DFT results

- K$_{3}$B$_{6}$O$_{10}$Cl [R3m, #160]: HSE06+D3 volume 12.7 Å³ per atom; vs expt.: volume 12.91 Å³/atom (293 K, diffraction)
- zinc-blende SiC: BLYP volume 10.7 Å³ per atom; vs expt.: volume 10.35 Å³/atom (diffraction)
- InCdCsTe$_{3}$ [C2/c, #15]: vdW-DF2 volume 45.2 Å³ per atom; vs expt.: volume 39.58 Å³/atom (293 K, diffraction)
- In$_{4}$Se$_{3}$ [Pnnm, #58]: revPBE volume 31.1 Å³ per atom
- InBr [Cmcm, #63]: PET-OMat (a learned potential that was trained on PBE), at its own relaxed structure and not DFT's volume 34.1 Å³ per atom; vs expt.: volume 32.67 Å³/atom (diffraction)
- MoOCl$_{2}$ [C2/m, #12]: r2SCAN+U+rVV10 volume 19.9 Å³ per atom
- haydeeite (Cu$_{3}$MgO$_{6}$H$_{6}$Cl$_{2}$): r2SCAN meta-GGA volume 10.8 Å³ per atom; vs expt.: volume 10.88 Å³/atom (293 K, diffraction)
- magnetite (Fe3O4) [Fd-3m]: PBE+D3 (remark: D3 may have made this false) volume 10.3 Å³ per atom; vs expt.: volume 10.50 Å³/atom (diffraction)